Computed values

Crystal  Symmetry  Case  Method  Remark  Result  experiment
RaPtCl6  R-3m  -  r2SCAN meta-GGA  -  50th-percentile optical transition energy 6.225 eV  -
GaB2N2P  Fmm2  -  rev-vdW-DF2  -  E_f -0.5 eV per atom  -
VPd6In  P4/mmm  at 2.5 GPa  r2SCAN meta-GGA  -  net magnetic moment μ 0.1 μB per atom  -
TaPtTe5  Cmcm  +3% biaxial strain in the (010) plane  rev-vdW-DF2  -  DOS within ~0.4 eV of E_F 0.355 states/eV per atom; E_strained − E_unstrained 21.24 meV per atom; average of the two in-plane principal stresses (tension taken as positive) 3.760 GPa  -
Zr2PtS6  P-31m  +1% biaxial strain in the (0001) plane  PET-MAD-S 1.6+D3(BJ) (machine-learned potential)  -  E_strained − E_unstrained 1.759 meV per atom; average of the two in-plane principal stresses (tension taken as positive) 1.270 GPa  -
copper cadmium tin selenide  Pmm2  -  AM05  -  DOS within ~0.2 eV of E_F 0.091 states/eV per atom  -
Li2ZnGeS4  Fmm2  -  HSE06 hybrid DFT  doubtful: it includes the strain energy of another functional's geometry  energy relative to the ordered I-4 structure 22.74 meV per atom  -
V2FeIr9  P4/mmm  -  HSEsol  not the ground state  DOS within ~0.4 eV of E_F 0.438 states/eV per atom; spin polarization near the Fermi level 18.55 %; maximum local spin moment 3.710 μB  -
Li2ReBr6  P-31m  -  r2SCAN+rVV10  not the ground state  bulk modulus 16 GPa  -
HfTiIr4Zn2  I-4m2  -  PET-OMat-S (machine-learned potential)  -  bulk modulus 209 GPa  -
MoNi5Si6  P4mm  -  DFT (PBEsol)  -  DOS within ~0.4 eV of E_F 0.364 states/eV per atom  -
B11 TiAu  P4/nmm  +1% biaxial strain in the (001) plane  DFT-LDA  -  V/N 16 A^3/atom  unstrained TiAu (Pm-3m): volume = 17.23 Å³/atom (diffraction)
TaTi3SiC2  Cmcm  -  vdW-DF3-opt2  -  E_f -0.8 eV per atom  -
Mn3Pt2Fe3  R-3m  at 4.5 GPa  r2SCAN meta-GGA  not the ground state  DOS within ~0.2 eV of E_F 0.482 states/eV per atom; spin polarization near the Fermi level -46.18 %; maximum local spin moment 3.613 μB  -
TaVPt4Ni2  C222  -  DFT (PBEsol)  -  computed band gap E_g 0.0 eV  -
BaPdIrSi2  I-4m2  -  PET-OMat-S (machine-learned potential)  without LO-TO splitting  maximum zone-center phonon frequency (no LO-TO splitting) 318 cm-1  -
Ba2OsP2  I4/mmm  -  r2SCAN meta-GGA  -  cell parameter a 4.623 Å; c-axis lattice parameter 14.55 Å; D_calc 5.626 g/cm³; average nearest-neighbor distance 2.626 Å; d_min(Os–first shell) 2.203 Å; longest Os–X distance (X = first-shell neighbor) 2.203 Å  -
Cr2Pd3Pt5  Pm  spins alternating (001) planes  PBEsol+SOC  -  computed band gap E_g 0.0 eV  -
Co3Ir2Si5  C2/m  +0.8% uniaxial strain along [100]  r2SCAN meta-GGA  -  cell parameter a 13.16 Å; unit-cell edge length b 3.596 Å; c-axis lattice parameter 5.328 Å; D_calc 9.760 g/cm³; average nearest-neighbor distance 2.315 Å; d_min(Ir–first shell) 2.382 Å  -
Ag3Sb2  Ibam  -  DFT-LDA  doubtful: it includes the strain energy of another functional's geometry  E_f 0.1 eV per atom  -
Ti4GeC2P  P-6m2  -0.5% uniaxial strain along [11-20]  MS-B86bl  -  DOS within ~0.2 eV of E_F 0.373 states/eV per atom  -
Sr2SnZr3O9  P4/mmm  -  PBE0@PBE  -  computed band gap E_g 4.7 eV  -
RbKHgTe  F-43m  -  DFT-LDA  -  lowest optical phonon frequency at Γ (imaginary shown as negative) 39.34 cm-1  -
Pb3Ge5Se2Te6  Cm  +1% uniaxial strain along [100]  r2SCAN meta-GGA  -  computed band gap E_g 0.5 eV  -
C6H2Cl2O4  P2_1/c  -2% biaxial strain in the (001) plane  HSE06+D3  -  computed band gap E_g 2.0 eV  -
Mg4ZnSeTe4  Cm  +2.25% biaxial strain in the (001) plane  HSE06 hybrid DFT  -  cell parameter a 15.09 Å; unit-cell edge length b 4.550 Å; c-axis lattice parameter 10.86 Å; D_calc 3.922 g/cm³; average nearest-neighbor distance 2.688 Å; d_min(Zn–first shell) 2.507 Å  -
TaPt6Pb  Amm2  -  HSE06 hybrid DFT  -  DOS within ~0.4 eV of E_F 0.368 states/eV per atom  -
ZrNbSi2Bi2  P4mm  -2.4% uniaxial strain along [001]  r2SCAN meta-GGA  -  V/N 20 A^3/atom  -
WPt3  R-3m  -  HSE06 hybrid DFT  -  C33 475.2 GPa; C44 71.13 GPa; ν_H 0.410; longitudinal wave velocity of the polycrystalline aggregate 4.142 km s⁻¹; polycrystalline shear wave velocity 1.619 km s⁻¹; Debye temperature derived from elastic moduli 220.5 K  -
Mn2CuPb  F-43m  -  MVS  -  DOS within ~0.2 eV of E_F 0.392 states/eV per atom; average Fermi velocity 4.793 10⁵ m/s; spin polarization near the Fermi level 29.30 %; maximum local spin moment 3.967 μB  -
AlGa4Sb3As2  R3m  -  r2SCAN meta-GGA  -  DOS within ~0.2 eV of E_F 0.025 states/eV per atom  -
Mg3AlSn4  Pmmm  -  r2SCAN meta-GGA  -  D_calc 5.180 g/cm³; average nearest-neighbor distance 3.120 Å; cell parameter a 4.232 Å; unit-cell edge length b 4.585 Å; c-axis lattice parameter 9.495 Å; average Al-site bond length (12 nearest neighbors) 3.185 Å  -